DFT results

HISS gives a (110)-oriented tetragonal GeP surface (film 12.5 angstroms in thickness) a calculated band gap Eg of 0.00 eV. When bulk GeP (C2/m) is measured, the band gap is 0.9 eV.
r²SCAN predicts that a (100) surface slab of Hg5Mn2 (thickness ≈ 10 Å, Ag substituted for the outermost Hg) has a calculated band gap Eg of 0.00 eV.